First-principles data

| crystal | space group | system | theory | remark | result | observed |
|---|---|---|---|---|---|---|
| BrNZr | No. 59 | two-dimensional crystal, layer count 2 | LDA | - | average electron effective mass 0.28 m0 | - |
| monoclinic NbTe2 | C2/m | neutral Te vacancy (site 3 of 3), 27-atom cell | r2SCAN | - | density of electronic states g(E) within roughly 0.4 eV on either side of the Fermi level 0.481 states/eV per atom | - |
| ordered W₀.₅Mo₀.₅N | No. 156 | C_{N} defect (site 4 of 4), substituted fraction x = 1/16 | PBE | - | a-axis length 5.747 angstrom; cell parameter along the c axis 5.721 angstrom; mean distance between the dopant and its 6 nearest neighbours 2.167 angstrom; volume change per atom 0.114 % | - |
| wolframite InTaO4 | P2/c | - | PET-OMAD-S (machine-learned potential) | - | volume per atom 12.1 Å^3/atom | volume = 11.98 Å³/atom (diffraction) |
| C₅TaZr₄(110) surface | No. 139 | d_slab = 9.2 Å | SevenNet-l3i5 (machine-learned potential) | - | specific surface energy 1.66 J m⁻² | - |
| GeSe | - | neutral V_{Se} defect in a sheet, 36 atoms per supercell | PBE | doubtful | EA 3.72 eV | - |
| ordered Zr₀.₅Ti₀.₅O₂ | No. 7 | - | LDA | - | volume per atom 10.6 Å^3/atom | - |
| ordered FeSn₀.₅Ge₀.₅ | No. 187 | - | PBEsol | - | E_f -0.09 eV atom⁻¹ | - |
| PtSi₂Ti(100) surface | No. 31 | d_slab = 8.0 Å | LDA | doubtful: it includes the strain energy of another functional's geometry | specific surface energy 1.52 J m⁻² | - |
| Ge5SiN8 | I-4 | neutral Ge vacancy (site 2 of 2), 28-atom cell | PBE | doubtful | maximum site-projected spin moment 0.262 μ_B | - |
| NbSeTe | No. 186 | two-dimensional crystal, layer count 5 | PBE | doubtful | work function Φ 5.23 eV | - |
| MoNbSe₂Te₂ | No. 156 | Al_{Mo} defect, substituted fraction x = 1/4 | rev-vdW-DF2 | - | a-axis length 3.539 angstrom; cell parameter along the c axis 13.48 angstrom; mean distance between the dopant and its 6 nearest neighbours 2.763 angstrom; volume change per atom 2.719 % | - |
| In₇P₂S₇Sb₇Te₁₂ | No. 1 | near pair | PBEsol+D3 | doubtful: it includes the strain energy of another functional's geometry | binding energy Eb of the defect pair (negative for attraction) 0.596 eV | - |
| MgTe | P6422 | - | r2SCAN | - | a-axis length 4.446 angstrom; cell parameter along the c axis 10.50 angstrom | - |
| TiMoS4 | P-6m2 | neutral S vacancy (next to 3 Ti), 24-atom cell | PBE+D3(BJ) | - | avg. 1NN radial relaxation around the defect (+ outward, − inward) 0.220 angstrom; largest displacement magnitude among host-lattice atoms 0.579 angstrom | - |
| B₄S₇Sr | No. 31 | K_{Sr} defect, substituted fraction x = 1/4 | PBEsol | - | calculated widest gap in the density of states around EF 2.588 eV; calculated E_gap (HOMO-LUMO) 0.000 eV | - |
| cubic AlSb(110) surface | - | d_slab = 8.8 Å | PBE | - | calculated min. direct gap 1.281 eV | bulk AlSb (zincblende, F-43m): smallest direct gap = 2.3 eV (295 K, critical point E0, electroreflectance) |
| NbS₄W | No. 187 | neutral Oᵢ defect, 24 atoms per supercell | LDA | - | density of electronic states g(E) within roughly 0.4 eV on either side of the Fermi level 0.295 states/eV per atom | - |
| rock-salt ZrN | Fm-3m | (001) surface, 9.2 Å film | PBE | - | average nearest-neighbor distance 2.222 angstrom; slab thickness between the outermost nuclei 6.972 angstrom; minimum atomic pair distance r_min 2.142 angstrom | - |
| O'3-NaNiO2 | C2/m | - | PBEsol | - | density of electronic states g(E) within roughly 0.2 eV on either side of the Fermi level 0.183 states/eV per atom; mean magnitude of the group velocity on the Fermi surface 1.378 10⁵ m/s; maximum site-projected spin moment 0.690 μ_B | ordered moment = 1 μB (monoclinic Jahn-Teller distorted layered structure, powder, for Ni, neutron diffraction) |
| beta-tin Si(001) surface | - | d_slab = 10.6 Å | PBEsol | - | average nearest-neighbor distance 2.436 angstrom; slab thickness between the outermost nuclei 9.265 angstrom; minimum atomic pair distance r_min 2.425 angstrom | - |
| ordered AlP₀.₅As₀.₅(112̄0) surface | No. 166 | d_slab = 12.7 Å | MACE-MPA-0 (machine-learned potential) | - | specific surface energy 0.70 J m⁻² | - |
| IrCo3Si4 | R3 | - | PBEsol | - | a-axis length 6.339 angstrom; cell parameter along the c axis 7.788 angstrom | - |
| PtSn4-type IrSn₄(110) surface | - | d_slab = 8.4 Å | PBE | - | calculated energy band gap 0.00 eV | bulk IrSn4 (I41/acd): band gap = 0 eV (a metal, no gap) |
| Cd₄SSeTe₂(010) surface | No. 8 | d_slab = 4.4 Å | PBEsol | - | EA 3.61 eV | - |
| La2NiS4 | I4/mmm | - | MACE-MPA-0 (machine-learned potential) | - | E_f -1.54 eV atom⁻¹ | - |
| Sr3Ca4La | Im-3m | - | PBEsol | - | E_f 0.07 eV atom⁻¹ | - |
| NaCl-type SeSn(001) surface | - | d_slab = 6.0 Å | RPBE | - | EA 3.26 eV | SeSn (orthorhombic (GeS-type, Pnma)): electron affinity = 4.03 eV ((100) face, photoemission plus optical absorption) |
| HfO₆RuSr₂ | No. 87 | neutral V_{Sr} defect, 30-site supercell, all Δμ = 0 relative to the elemental phases | MS2 | doubtful: it includes the strain energy of another functional's geometry | formation energy 5.94 eV | - |
| As₄Sr₃(010) surface | No. 43 | d_slab = 13.3 Å | PBE+D3 | - | EA 2.71 eV | - |
| AlInO₃ | No. 194 | neutral V_{O} defect (3-fold site), 30 atoms per supercell | PBE+D3(BJ) | - | calculated widest gap in the density of states around EF 0.974 eV; calculated E_gap (HOMO-LUMO) 0.974 eV | - |
| C₃Ta₂Ti | No. 139 | neutral V_{C} defect (next to 5 Ta and 1 Ti), 30-site supercell, all Δμ = 0 relative to the elemental phases | PET-OMat-S (machine-learned potential) | - | formation energy 0.51 eV | - |